First-principles data

[PET-OMat-S (machine-learned potential)] NbNiO4 (space group Immm), on the lattice of FeNbO4: highest zone-centre vibration of the computed cell = 701.6 cm⁻¹
[DFT-PBEsol] TaN (space group I41md), +2% biaxial strain in the (001) plane, other dimensions held: hole mass (harmonic mean over directions) = 0.185 m_e, energy relative to the unstrained cell = 23.62 meV/atom, mean in-plane stress, positive in tension = 17.08 GPa
[PBEsol+D3(BJ)] wurtzite SZn, +2% biaxial strain in the (0001) plane (remark: without LO-TO splitting): highest zone-center phonon = 345 cm-1 [measured: unstrained SZn (F-43m): highest zone-centre phonon 278 cm⁻¹ (at 16 K, by Raman scattering)]
[DFT (r2SCAN)] BiHfLiO6Ti (space group F-43m), at 12 GPa: volume = 11.7 Å³/atom
[DFT-PBEsol] CrGe2S3 (space group Immm), +2.4% uniaxial strain along [001]: magnetic moment = 0.67 μB/atom
[AM05] Pt3Zn (space group Pm-3m), on the lattice of Ag3Zn: lowest optical phonon at the zone centre (negative if imaginary) = 85.30 cm⁻¹
[DFT-PBE] VSnSe4, sheet: lattice constant a = 3.551 Å, lattice constant b = 6.662 Å, mean distance to the nearest neighbour = 2.559 Å, height between the outermost atoms = 3.133 Å, shortest distance from Se to its first shell of neighbours = 2.509 Å, longest distance from Se to its first shell of neighbours = 2.750 Å
[rSCAN] rock-salt BaS (space group Fm-3m) (remark: without LO-TO splitting): highest zone-center phonon = 148 cm-1 [measured: highest zone-centre phonon 150 cm⁻¹ (infrared reflection TO mode)]
[revPBE] Cs2N2SZn3 (space group P6/mmm) (remark: doubtful: it includes the strain energy of another functional's geometry): formation energy = -0.11 eV/atom
[HSE06@PBE] MoO4W (space group P-6m2): calculated smallest direct gap = 2.059 eV
[DFT-PBE] O4SiSn (space group R-3m): volume = 22.8 Å³/atom
[GLLB-SC] cubic perovskite O3PbSn, on the lattice of CaSnO3: hole mass (harmonic mean over directions) = 0.821 m_e